When tungsten substituting for niobium (W<sub>Nb</sub>) (site 1 of 2) in trigonal HfZrNb<sub>2</sub>N<sub>4</sub> (P3m1) (1 in 8) is calculated with mBEEF (remark: doubtful: it includes the strain energy of another functional's geometry), the substitutional energy is 2.42 eV.
When rhombohedral Sc<sub>4</sub>Ag<sub>2</sub>CuAl (11-20) (R-3m) (4.7 Å film) is calculated with HSE06 hybrid DFT, the calculated band gap is 0.00 eV.
We ran DFT (PBEsol) on the (100) surface of tetragonal Gd<sub>2</sub>CuO<sub>4</sub> (gadolinium copper oxide) (I4/mmm) (5.8 Å film) and found that its magnetic moment per atom is 1.98 μB per atom.
We ran HSE06 hybrid DFT on rhombohedral Cd<sub>7</sub>STe<sub>6</sub> (R3m) and found that its calculated largest eigenvalue gap in the neighborhood of the Fermi level is 1.182 eV and its calculated E<sub>gap</sub> (HOMO-LUMO) is 1.182 eV.
When a (110)-oriented film of Cs<sub>2</sub>TlMnCl<sub>6</sub> (about 8 Å thick (on the ordered crystal's own axes)) is calculated with HSE06 hybrid DFT, the electron affinity χ is 5.25 eV.
When monoclinic PdAuAg<sub>4</sub> (100) (C2/m) (12.8 Å film) is calculated with r2SCAN+SOC (remark: doubtful: it includes the strain energy of another functional's geometry), the specific surface energy is 1.11 J/m2.
We ran r2SCAN meta-GGA on antimony substituting for tellurium (Sb<sub>Te</sub>) (3-fold site) in orthorhombic BaYAgTe<sub>3</sub> (Cmcm) (1 in 18) and found that its a-axis length is 4.513 Å, its b is 15.14 Å, its length of lattice vector c is 11.50 Å, its doped-site bond distance d<sub>avg</sub>, averaged over the 3 nearest neighbours is 2.977 Å and its ΔV/V (per-atom volumes) is -0.303 %.
When tetragonal hafnium(IV) oxide is calculated with r2SCAN meta-GGA, the calculated lowest direct bandgap is 5.374 eV. Experiment gives HfO2 (monoclinic, P21/c) a smallest direct gap of 5.61 eV (powder, 300 K, diffuse reflectance).
When sodium substituting for potassium (Na<sub>K</sub>) in trigonal K<sub>2</sub>TcF<sub>6</sub> (potassium hexafluorotechnetate(IV)) (P-3) (1 in 6) is calculated with MACE-MPA-0 (machine-learned potential), the substitutional energy is 0.59 eV.
We ran r2SCAN meta-GGA on trigonal Cu<sub>3</sub>In<sub>2</sub> (P-3m1) and found that its a-axis length is 4.228 Å, its length of lattice vector c is 5.365 Å, its density ρ is 8.404 g/cm^3, its mean nearest-neighbour distance is 2.562 Å and its shortest nearest-neighbor distance is 2.549 Å.
When orthorhombic ordered Cd<sub>0.5</sub>Zn<sub>0.5</sub>Se (Pmn2<sub>1</sub>) is calculated with HSE06 hybrid DFT, the orientationally averaged effective hole mass (harmonic average) is 0.325 m₀.
We ran DFT (PBEsol) on the (0001) surface of Au2Cu3 (R-3m) (7.1 Å film) (remark: doubtful) and found that its vacuum work function is 4.82 eV.
We ran r2SCAN meta-GGA on zinc substituting for germanium (Zn<sub>Ge</sub>) (site 3 of 3) in orthorhombic ordered SrSi<sub>0.25</sub>Ge<sub>0.75</sub> (Pmm2) (1 in 12) and found that its D(E) averaged from about 0.4 eV below to about 0.4 eV above E<sub>F</sub> is 0.310 states/eV per atom.
When orthorhombic ordered Mo<sub>0.5</sub>W<sub>0.5</sub>Te<sub>2</sub> (Pmn2<sub>1</sub>) is calculated with HSE06+D3(BJ), the calculated band gap is 0.00 eV.
We ran r2SCAN meta-GGA on tetragonal CoPd<sub>2</sub>Al<sub>3</sub> (110) (P4/mmm) (8.2 Å film) (remark: doubtful) and found that its vacuum work function is 4.86 eV.
When hexagonal Ti<sub>4</sub>AuC<sub>2</sub>As (P-6m2) is calculated with DFT (PBEsol), the lowest Γ-point phonon frequency excluding acoustic modes (imaginary reported as negative) is 65.74 cm⁻¹.
When the (100) surface of Pd2SeS3 (P21) (5.8 Å film) is calculated with r2SCAN meta-GGA, the mean nearest-neighbour distance is 2.207 Å, the height difference between the highest and lowest nuclei in the film is 4.388 Å and the shortest nearest-neighbor distance is 2.093 Å.
We ran r2SCAN+rVV10 on a neutral nickel interstitial (Ni<sub>i</sub>) in rhombohedral AgNiTe<sub>2</sub> (R-3m) (28-atom cell, from the pure elements) (remark: doubtful: it includes the strain energy of another functional's geometry) and found that its formation energy E<sub>f</sub> is -0.11 eV.
When CoOsF6 (R-3) is calculated with HSE06 hybrid DFT, the largest local spin magnetic moment μ<sub>spin</sub> is 2.775 μB.
We ran GFN1-xTB (tight binding) on Nb6SeS3 (Amm2) (remark: doubtful: it relaxed to a cell whose proportions differ from the given one's by over 8%) and found that its D(E) averaged from about 0.4 eV below to about 0.4 eV above E<sub>F</sub> is 1.683 states/eV per atom.
We ran DFT (PBEsol) on rhombohedral In<sub>5</sub>Sn (R32) and found that its D(E) averaged from about 0.2 eV below to about 0.2 eV above E<sub>F</sub> is 0.498 states/eV per atom.
We ran DFT (PBEsol) on Si substituting for Sb in Au5AgSb (P4/mmm) (1 in 4) (remark: doubtful) and found that its D(E) averaged from about 0.4 eV below to about 0.4 eV above E<sub>F</sub> is 0.347 states/eV per atom.
We ran DFT (PBEsol) on the (110) surface of MnCo3Al4 (P4/mmm) (10.0 Å film) and found that its vacuum work function is 4.87 eV.
We ran r2SCANh on tetragonal AgCuIn<sub>2</sub>S<sub>4</sub> (I-42m) and found that its calculated band gap is 0.96 eV.